We ran mBEEF on HfGeO4 in I41/amd and found that its atomic volume is 11 A^3/atom. Experiment gives HfGeO4 (I41/a) a volume of 10.34 Å³/atom (diffraction).
When V2Pd8NiRu in C2/m (+0.8% uniaxial strain along [010]) is calculated with r²SCAN, the atomic volume is 14 A^3/atom.
When Si4C3Ge in Pmm2 is calculated with r²SCAN, the atomic volume is 12 A^3/atom.
We ran PET-OMAD-S (machine-learned potential) on In1 Nb3 in P63/mmc, hexagonal and found that its atomic volume is 18 A^3/atom. Experiment gives In1 Nb3 (Pm-3n) a volume of 18.64 Å³/atom (diffraction).
We ran PET-OMAD-S (machine-learned potential) on ordered Cd0.8Hg0.2Se in I-4, tetragonal and found that its atomic volume is 28 A^3/atom.
When gamma-LiBO2 is calculated with GGA-PBEsol, the atomic volume is 7 A^3/atom. Experiment gives LiBO2 (P21/c) a volume of 9.26 Å³/atom (diffraction).
We ran PET-OMat-S+D3(BJ) (machine-learned potential) on 1T-PtS2 (remark: doubtful: it relaxed to a cell whose proportions differ from the given one's by over 8%) and found that its atomic volume is 17 A^3/atom. In experiments on it, the volume is 18.26 Å³/atom (diffraction).
We ran GGA-PBEsol on Ba1 Na1 P1 in P4/nmm, tetragonal and found that its atomic volume is 28 A^3/atom. As measured, Ba1 Na1 P1 (P-62m) has a volume of 28.37 Å³/atom (diffraction).
When Fe1 Ir3 in R-3m, rhombohedral is calculated with HSE, the atomic volume is 14 A^3/atom.
We ran r2SCAN+rVV10 on Al5 Rh2 Ru3 in P2/m, monoclinic and found that its atomic volume is 13 A^3/atom.
When C1 Ca2 F2 N2 in P-3m1, trigonal is calculated with r²SCAN, the atomic volume is 14 A^3/atom.
When Mg1 Pb1 Se3 Sn1 in Imm2, orthorhombic is calculated with MACE-MPA-0 (machine-learned potential), the atomic volume is 27 A^3/atom.
When TiNb4CN4 in P3m1 is calculated with MACE-MPA-0 (machine-learned potential), the atomic volume is 11 A^3/atom.
We ran DFT-LDA on AgPN2 in I-42d (at 4 GPa) and found that its atomic volume is 10 A^3/atom.
When Ni1 Si2 Zr2 in P4/mbm, tetragonal is calculated with GGA-PBEsol, the atomic volume is 16 A^3/atom.
We ran rSCAN on VRe in Pm-3m and found that its atomic volume is 14 A^3/atom.